Computed values

Formula, Space group, System, experiment, Functional, Remark, Volume [Å³ per atom]
CsScOS, Pmm2, -, -, MACE-MPA-0 (machine-learned potential), -, 27.9
TaNb2C3, Immm, biaxially strained by -2% in the (001) plane, -, DFT-r2SCAN, -, 10.9
NbW2MoSi8, Cmmm, -, -, PET-OMat-S (machine-learned potential), -, 13.9
SrBiSbO6, P312, at a pressure of 10 GPa, -, PET-OMat-S (machine-learned potential), -, 14.3
Ge4Si, C2/m, biaxially strained by +0.8% in the (100) plane, -, GFN1-xTB (tight binding), -, 24.1
Rb5CuSe3, P-62m, -, -, PET-OMat-S (machine-learned potential), -, 41.1
Nb2AsP, Imm2, -, -, optB88-vdW, -, 17.1
Pt2NCl, P-4m2, biaxially strained by +1.6% in the (001) plane, -, PET-OMat-S (machine-learned potential), -, 16.0
anti-CdI2-type tantalum hemicarbide, -, biaxially strained by +2% in the (0001) plane, "unstrained Ta2C (P-3m1): volume 13.77 Å³/atom (293 K, diffraction)", DFT-PBEsol, -, 14.0
calcium peroxide, I4/mmm, -, -, DFT-PBEsol, -, 11.9
CaLu2ZrCu4, R-3m, -0.75% strain applied along the [0001] axis, -, DFT-PBE, -, 19.6
TiMoCoAl5, P4/mmm, +0.5% strain applied along the [100] axis, -, EAM (force field), -, 16.1
RhCo, R-3m, -1% biaxial strain in the (11-20) plane, -, DFT-PBEsol, -, 12.0
TaNbS5, Amm2, -, -, SevenNet-0 (machine-learned potential), doubtful: it relaxed to a cell whose proportions differ from the given one's by over 8%, 25.2
MgZnO2, R-3m, -2.25% strain applied along the [0001] axis, -, PET-OMat-S+D3(BJ) (machine-learned potential), -, 9.5
Li2TaNbO6, R3, -1.5% biaxial strain in the (0001) plane, -, SevenNet-l3i5 (machine-learned potential), -, 11.4